WC gives wurtzite beryllium monoxide (space group P6<sub>3</sub>mc) (-2.25% uniaxial strain along [0001]) a calculated smallest direct gap of 7.438 eV. In experiments on unstrained BeO (wurtzite, P63mc), the band gap is 10.6 eV.

DFT (PBEsol) gives AcSCl (space group F-43m) (+1% biaxial strain in the (111) plane, other dimensions held) a static dielectric constant of 12.7.

r2SCAN meta-GGA predicts that CaZrTiPt<sub>2</sub> (space group I-4m2) has a volume of 21.6 Å³/atom.

DD-r2SCANH predicts that Ga<sub>3</sub>AlN<sub>4</sub> (space group P3m1) (+2.4% biaxial strain in the (0001) plane, other dimensions held) has a calculated band gap of 3.72 eV. In experiments on Al0.25Ga0.75N (alloy, amorphous), the optical gap is 4.1 eV (film, from transmission cutoff near 300 nm, UV-visible transmission).

r2SCAN meta-GGA gives Ta<sub>3</sub>Mn (space group Cmmm) a lowest optical phonon at the zone centre (negative if imaginary) of 81.34 cm⁻¹.

r2SCAN+D3(BJ) gives hexagonal Mo2HfWS8 (space group P-6m2, hexagonal) a density of 5.950 g/cm³, a mean distance to the nearest neighbour of 2.438 Å, a lattice constant a of 3.255 Å, a lattice constant c of 24.66 Å and a mean distance from the Hf site to its 6 nearest neighbours of 2.484 Å.

SevenNet-0+D3(BJ) (machine-learned potential) predicts that HfZr<sub>3</sub>Br<sub>8</sub> (space group R3m) has a shear modulus (Hill average) of 8.73 GPa, a Young's modulus (Hill average) of 23.44 GPa, an elastic constant C11 of 75.57 GPa, an elastic constant C12 of 34.99 GPa, an elastic constant C13 of 6.31 GPa and an elastic constant C33 of 23.96 GPa.

r2SCAN meta-GGA predicts that BaSr2Pd6Sn3 (space group C2/m) has a bulk modulus of 61 GPa.